Simulation summary

According to r²SCAN, NiPTe3 (C2/m) has a density of states N(E) averaged over approximately E_F ± 0.2 eV of 0.607 states/eV per atom.

At the PBE level, InGaPSb (R3m) (-1.6% [0001] uniaxial strain) shows an a-axis length of 4.304 Å, a unit-cell edge length c of 21.10 Å, a theoretical density of 4.964 g cm⁻³, an average distance from each atom to its closest neighbor of 2.583 Å, a d_min(Ga–first shell) of 2.561 Å and a maximum first-shell Ga–neighbour separation r_max of 2.668 Å.

At the GW (G₀W₀@LDA) level, h-boron nitride (at a pressure of 1.5 GPa) shows a theoretical minimum vertical band gap of 4.720 eV. When BN (hexagonal (layered), P63/mmc) is measured, the smallest direct gap is 6.42 eV (film, 300 K, photocurrent excitation spectroscopy).

According to PET-OMat-S (machine-learned potential), Hf2CrN3 (I4/mmm) has a min. optical phonon freq. at Γ (imag. as negative) of 107.1 cm-1.

According to rev-vdW-DF2, CuO (copper(II) oxide) (P4/nmm) has a density of states N(E) averaged over approximately E_F ± 0.4 eV of 0.483 states/eV per atom and a highest phonon frequency at q = 0 for the cell used in the calculation of 579.8 cm-1.

At the PET-OMAD-S+D3(BJ) (machine-learned potential) level, BaPbSn2O6 (Amm2) (under biaxial strain of +1% in the (001) plane) shows a cell volume per atom of 13.8 Å^3/atom.

According to PBEsol, fluorite-type CoSi2 (Fm-3m) (+1.5% biaxial strain in the (001) plane) has a cell volume per atom of 12.8 Å^3/atom. In experiments on unstrained CoSi2 (Fm-3m), the volume is 12.87 Å³/atom (diffraction).

At the PBE level, Hg2Zn2S3Se (P3m1) (remark: without LO-TO splitting) shows a top zone-centre optical mode of 310 cm-1.

At the PBEsol level, FePd (iron palladium) (P63/mmc) shows an a-axis length of 2.673 Å, a unit-cell edge length c of 8.560 Å, a theoretical density of 10.17 g cm⁻³, an average distance from each atom to its closest neighbor of 2.638 Å and a minimum Pd–neighbor distance d_min of 2.638 Å.

According to HSEsol, PbGe4Se3Te2 (R3m) has a theoretical minimum vertical band gap of 0.929 eV.

According to HSE06@PBE, tetragonal BaO2 (I4/mmm) (+2% biaxial strain in the (110) plane) has a theoretical minimum vertical band gap of 3.995 eV.

At the MACE-MPA-0 (machine-learned potential) level, Fe3Ni5 (Pm) shows a polycrystalline shear modulus in the Voigt-Reuss-Hill approximation of 76.39 GPa, an E_Hill of 200.7 GPa, a ν (Hill average) of 0.314, an aggregate compressional wave velocity V_P of 5.778 km/s, a v_t (polycrystal) of 3.010 km/s and a Debye temperature from elastic wave velocities of 446.2 K.

According to PET-OMat-S (machine-learned potential), ordered MoSi0.5Ge1.5 (Pm) (remark: without LO-TO splitting) has a top zone-centre optical mode of 369 cm-1.

According to MACE-MPA-0 (machine-learned potential), LaYAl2O6 (Imm2) (remark: without LO-TO splitting) has a top zone-centre optical mode of 725 cm-1.

At the vdW-DF-C09 level, InLi3H8N4 (I-4) shows an average electron effective mass of 1.13 m_e.

According to CHGNet 0.3.0 (machine-learned potential), L12 TaIr3 (remark: without LO-TO splitting) has a top zone-centre optical mode of 102 cm-1.